crystal  space group  case  measured  method  remark  result
Rb3CrO3F3  R3  -  -  DFT-HSE06  -  density 3.751 g/cm³; mean distance to the nearest neighbour 2.097 Å; lattice constant a 6.410 Å; lattice constant c 15.43 Å; mean distance from the Cr site to its 3 nearest neighbours 1.611 Å
Ge2HfN4  R3m  -  -  DFT-r2SCAN  -  volume 11 Å³ per atom
thortveitite (Sc2Si2O7)  C2/m  -  -  DFT-PBEsol  -  bulk modulus 167 GPa
Al2SSe2  Imm2  -  -  r2SCAN+D4  doubtful: it includes the strain energy of another functional's geometry  formation energy -1.1 eV per atom
KGeF3  P21/m  -  -  DFT-PBEsol  -  volume 18 Å³ per atom
CdZn3Se3Te  Cm  -  -  evGW@r2SCAN  -  theoretical band gap 1.8 eV
bismuthinite (bismuth trisulfide)  Pnma  +0.75% biaxial strain in the (100) plane  unstrained Bi2S3 (Pnma): volume = 25.35 Å³/atom (diffraction)  HSE06+D3(BJ)  -  volume 24 Å³ per atom
Na3Bi2SbTe6  C2/m  -  -  PET-MAD-S 1.6 (machine-learned potential)  -  formation energy -0.6 eV per atom
LuAuOS  Cmme  -  -  DFT-HSE06  -  theoretical smallest direct gap 0.948 eV
Ga4Al4TeSe7  P3m1  +1% uniaxial strain along [11-20]  -  r2SCAN+D3(BJ)  -  volume 26 Å³ per atom
B2PSb  R3m  -  -  MACE-MPA-0+D3(BJ) (machine-learned potential)  -  volume 15 Å³ per atom
Ba4Zn3HgAs4  P1  -  -  DFT-HSE06  -  theoretical smallest direct gap 1.123 eV
InO  I4/mmm  -  -  DFT-r2SCAN  -  volume 18 Å³ per atom
YGa2Si2  P-3m1  -  -  DFT-r2SCAN  -  volume 20 Å³ per atom
macedonite (lead titanium oxide)  -  -3.6% uniaxial strain along [100]  unstrained PbTiO3 (P4mm): volume = 12.62 Å³/atom (298 K, diffraction)  MS-B86bl  -  volume 14 Å³ per atom
Cu2CdSiSTe2Se  Cm  -  -  DFT-r2SCAN  -  mean electron effective mass 0.14 electron masses